First-principles data

Within PET-OMat-S (machine-learned potential), L12 ScAl$_{3}$ is found to have a VRH shear modulus G of 60.44 GPa, a VRH Young's modulus of 146.0 GPa, an elastic constant C$_{11}$ of 167.6 GPa, an elastic constant C$_{12}$ of 41.36 GPa, an elastic constant C$_{44}$ of 58.72 GPa and a ν$_{H}$ of 0.208. Experiment gives ScAl3 (Pm-3m) a shear modulus of 68.4 GPa (polycrystal, ultrasonic pulse echo), a Young's modulus of 166 GPa (L1_2, 298 K) and a Poisson's ratio of 0.22 (L1_2, 298 K).